First-principles data

Compound & Space group & Case & Theory & Volume per atom [Å^3/atom] & measured \\
\hline
AsIn3Sb2 & Imm2 & - & PBEsol & 32 & - \\
Cd3SeTe2 & Imm2 & at 8 GPa & Stillinger-Weber (force field) & 27 & - \\
Al2TaTi & P2/m & - & PBE & 17 & - \\
CuNi & I4_1/amd & (001) plane strained biaxially by +1.5% & PBE & 11 & - \\
CoPd & P4/mmm & - & WC & 13 & - \\
Li9NP2 & R-3m & (10-10) plane strained biaxially by +1.5% & PBEsol & 17 & - \\
double perovskite Cl6Cs2LaNa & - & - & PET-OMat-S (machine-learned potential) & 35 & - \\
ZnMnO3 & R-3 & - & PET-OMat-S (machine-learned potential) & 10 & - \\
MoNbSe8W2 & P-6m2 & (0001) plane strained biaxially by -4.5% & PBE+D3(BJ) & 19 & - \\
Sr2NCl & R-3m & - & PBEsol & 22 & volume 22.81 Å³/atom (diffraction) \\
Al2GaInP4 & Pm & +1.5% axial strain in the [010] direction & PET-MAD-S 1.6 (machine-learned potential) & 22 & - \\
SnGeSiSe6 & P2 & +1.6% biaxial strain in the (100) plane & PBEsol & 36 & - \\